AlAs<sub>2</sub>In<sub>2</sub>P (Imm2, No. 44) by MACE-MPA-0 (machine-learned potential) → average volume per atom 26.2 Å3/atom
Pd (Fm-3m), (111) surface, 13.4 Å film by GGA-PBE → work function φ 5.19 eV; vs observed: work function 5.55 eV ((111) face)
As<sub>2</sub>In<sub>5</sub>P<sub>2</sub>Sb (I-4m2, No. 119), (100) surface plane, 6.4 Å film by revTPSS (remark: doubtful: the gap is so narrow that the bands may be crossed or inverted) → calculated E<sub>g</sub> 0.06 eV
AgBiBa6N2 (P-6m2) by LDA (remark: doubtful: it includes the strain energy of another functional's geometry) → formation energy -0.69 eV/atom
titanium niobium oxide TiNbO<sub>4</sub> (I-4m2, No. 119), (100) surface plane, 7.8 Å film by GGA-PBEsol → work function φ 3.82 eV
Co2AsI (P-6m2), (11-20) surface, 7.2 Å film by r²SCAN → calculated E<sub>g</sub> 0.00 eV
GeMg<sub>2</sub>O<sub>6</sub>Si (Cm, No. 8) by AM05 (remark: doubtful: it includes the strain energy of another functional's geometry) → mixing enthalpy with respect to C2/m MgGeO<sub>3</sub> and C2/m MgSiO<sub>3</sub> 8.423 meV per atom
cadmium zinc sulfide Cd<sub>6</sub>ZnS<sub>7</sub> (P1, No. 1) by GGA-PBEsol → a-axis lattice constant 4.065 Å, b 9.127 Å, length of lattice vector c 9.989 Å
Cs2SnCl2I4 (I4/mmm) by GGA-PBE (remark: doubtful) → direction-averaged hole mass m<sub>h</sub> (harmonic mean) 0.839 m0
cadmium zinc vanadium oxide CdZnV<sub>2</sub>O<sub>7</sub> (C2, No. 5) by GGA-PBE → formation energy -1.99 eV/atom
BiSbSe<sub>3</sub> (C2/m, No. 12), sheet, 2 layers by HSE → calculated E<sub>g</sub> 0.92 eV
O<sub>4</sub>SiSn (C222<sub>1</sub>, No. 20), N<sub>O</sub> defect (site 1 of 2), 1 in 16 by GGA-PBE → net μ<sub>spin</sub> per cell 1 μB
indium gallium aluminum arsenide In<sub>2</sub>GaAlAs<sub>4</sub> (Pmm2, No. 25) by GGA-PBE → VRH shear modulus G 30.72 GPa, aggregate Young's modulus Y (VRH) 77.57 GPa, Poisson's ratio (Voigt–Reuss–Hill average) 0.263, theoretical Vickers hardness (H<sub>v</sub>, empirical model) 4.638 GPa, v<sub>L</sub> (polycrystal) 4.409 km s⁻¹, aggregate shear-wave velocity V<sub>S</sub> 2.501 km s⁻¹
MoSSe (Pnma, No. 62) by rVV10 → calculated largest E<sub>g</sub> near the Fermi energy 0.816 eV, calculated highest occupied to lowest unoccupied eigenvalue gap 0.816 eV; vs observed: MoSSe (P3m1): band gap 1.96 eV (film, 1 layer, 13 K, scanning tunnelling spectroscopy)
molybdenum cobalt sulfide Mo<sub>2</sub>CoS<sub>4</sub> (C2/m, No. 12), (001) surface plane, 5.4 Å film by GGA-PBE → ⟨d<sub>NN</sub>⟩ 2.234 Å, z<sub>max</sub> − z<sub>min</sub> of the slab's atomic positions 4.569 Å, separation of the closest pair of atoms 2.227 Å
H2Al2SO3, sheet by GGA-PBEsol (remark: doubtful: the cell and its end members may not have kept one structure) → E<sub>mix</sub> (reference: HAlO<sub>2</sub> and HAlS<sub>2</sub> sheets of the same type) 26.60 meV per atom